With MACE-MPA-0 (machine-learned potential), we obtain for ordered Cd0.5Hg0.5InAlO4 in Pm a volume per atom of 13 A^3/atom.
Calculations on KNaTe in Pnma with PBE yield a computed largest energy gap near the Fermi level of 1.981 eV and a computed energy gap between occupied and unoccupied states of 1.981 eV.
With PBEsol, we obtain for the (100) facet of Ge3C in P-4m2 (5.4-Å-thick slab) an average nearest-neighbour interatomic distance of 2.158 Å, a separation of the film's two opposite outermost atomic planes of 4.818 Å and a minimum atomic pair distance r_min of 1.950 Å.
With PBEsol, we obtain for I_Te in lutetium monotelluride in P6_3/mmc (12.5% I-doped) a unit-cell edge length a of 3.942 Å, a c of 7.827 Å, a mean dopant-site bond length (CN = 6) of 3.037 Å and a change in average atomic volume of -0.463 %.
Calculations on WMoIrCo5 in Amm2 with PET-OMat-S (machine-learned potential) yield a bulk modulus of 255 GPa.
Calculations on the (010) facet of TaVO5 in P2_1/m (7.4-Å-thick slab) with vdW-DF-cx yield a valence band maximum below the vacuum level of 6.4 eV.
Calculations on the (111) facet of LaIn3 in Pm-3m (13.9-Å-thick slab) with PBE+D3(BJ) yield a DOS near EF (about ±0.2 eV) of 0.571 states/eV per atom.
With PET-OMat-S (machine-learned potential), we obtain for Ti3Cr2N5 in C2/m an E_form of -1.2 eV atom⁻¹.
Calculations on a neutral Zn vacancy in ZnAl2Se4 in I-4 (35-atom cell, from the pure elements) with PBE+D3 (remark: doubtful: it includes the strain energy of another functional's geometry) yield a defect formation energy of 3.4 eV.
Calculations on TiSi3O8 in P-4 with LDA yield a volume per atom of 16 A^3/atom.
With HSE06@PBE, we obtain for the (110) facet of zincblende cadmium selenide (13.2-Å-thick slab) a computed Eg (direct) of 1.809 eV. Measurements on bulk CdSe (sphalerite, F-43m) find a band gap of 1.7 eV (300 K, direct).
With PBEsol, we obtain for the (110) facet of HfCoIrSi2 in Cmme (9.5-Å-thick slab) an average nearest-neighbour interatomic distance of 2.348 Å, a separation of the film's two opposite outermost atomic planes of 8.364 Å and a minimum atomic pair distance r_min of 2.171 Å.
With r2SCAN, we obtain for In2Ga3As4Sb in Cm an E_form of -0.4 eV atom⁻¹.
Calculations on In_Sn (site 1 of 2) in ordered KSn0.5Ge0.5Sb in P3m1 (on 1 of 8 sublattice sites) with r2SCAN yield a unit-cell edge length a of 4.294 Å, a c of 25.94 Å, a mean dopant-site bond length (CN = 3) of 2.911 Å and a change in average atomic volume of -0.001 %.
With optB88-vdW, we obtain for the (100) facet of Ga3As2Sb in Imm2 (4.1-Å-thick slab) a valence band maximum below the vacuum level of 5.0 eV.
Calculations on V_O⁰ (site 2 of 4) in K3Ta2NbO9 in P4/mmm (30-atom supercell) with PBEsol (remark: doubtful: the moment doesn't fit the electron count, so bands are partly filled on this k-mesh) yield a total spin magnetic moment of the cell of 0.886 μB and a highest spin moment of any atom of 0.060 μB.
Calculations on SrAl2Si2 in P-3m1 with PBE yield a unit-cell edge length a of 4.209 Å, a c of 7.446 Å, a mass density of 2.875 g cm⁻³, an average nearest-neighbour interatomic distance of 2.667 Å and a minimum atomic pair distance r_min of 2.538 Å. Measurements on it find a = 4.19, c = 7.429 Å (trigonal CaAl2Si2-type, powder XRD).
With r2SCAN, we obtain for the (010) facet of TiPtSi2 in Pmc2_1 (14.0-Å-thick slab) (remark: doubtful: it includes the strain energy of another functional's geometry) a specific surface energy of 1.4 J/m^2.
With PBEsol, we obtain for the (110) surface of MnFePdNi in P4mm (7.6 Å film) an E_vac − EF of 4.6 eV.
With PET-OMat-S (machine-learned potential), we obtain for Cl_Se (next to 2 Ti and 1 Zr) in a sheet of ordered Zr0.5Ti0.5Se2 (on 1 of 24 sublattice sites) a substitution energy of -1.2 eV.
Calculations on Cd_In in HgInGaTe4 in I-4 (on 1 of 5 sublattice sites) with r2SCAN yield a substitution energy of 0.8 eV.
Calculations on a sheet of ordered BiBr0.5I2.5 in Cm (1-layer) with r2SCAN+D4 (remark: doubtful) yield a valence band maximum below the vacuum level of 6.8 eV.
Calculations on a (110) film of PdNi3 (about 8 Å thick ({111} on the underlying cubic axes), with Au for the outermost Pd) with PBEsol yield a DOS near EF (about ±0.2 eV) of 1.641 states/eV per atom, a spin polarization near the Fermi level of -77.81 % and a highest spin moment of any atom of 0.774 μB.
Calculations on Rh3Pb2Se2 in R-3m with PBEsol yield a DOS near EF (about ±0.4 eV) of 0.486 states/eV per atom.
Calculations on the (010) facet of ordered Ge0.5Si0.5O2 in P2_1/c (8.7-Å-thick slab) with PBE yield a valence band maximum below the vacuum level of 8.4 eV.
With LDA, we obtain for ordered TiSe0.5STe0.5 in P3m1 an E_form of -1.1 eV atom⁻¹.
With revPBE+D3(BJ), we obtain for La_i⁰ in lanthanum oxide in P-3m1 (30-atom supercell at -1% equibiaxial strain parallel to (0001), La-rich growth conditions) (remark: doubtful: it includes the strain energy of another functional's geometry) a defect formation energy of 5.6 eV.
With PBEsol, we obtain for the (11-20) facet of ordered Sc0.75Al0.25N in R-3m (7.7-Å-thick slab) (remark: doubtful: the gap is so narrow that the bands may be crossed or inverted) a computed Eg (direct) of 0.230 eV.
Calculations on the (111) facet of Cu3Au-type Pt3Zn (4.5-Å-thick slab) with PBEsol yield a DOS near EF (about ±0.2 eV) of 1.065 states/eV per atom.
With PBE+D3(BJ), we obtain for V_S⁰ (site 2 of 3) in ordered Hf0.5Ti0.5S1.5Se0.5 in P3m1 (24-atom supercell) (remark: doubtful: the moment doesn't fit the electron count, so bands are partly filled on this k-mesh) a computed energy gap between occupied and unoccupied states of 0.000 eV.
Calculations on S_i⁰ in Zn3S2Se in I-4m2 (30-atom supercell at -1.5% equibiaxial strain parallel to (001), pure elements as reservoirs) with SevenNet-0+D3(BJ) (machine-learned potential) yield a defect formation energy of 1.7 eV.
With r2SCAN, we obtain for LaB6 in Pm-3m a volume per atom of 10 A^3/atom. As measured, LaB6 (Pm-3m) has a volume of 10.26 Å³/atom (diffraction).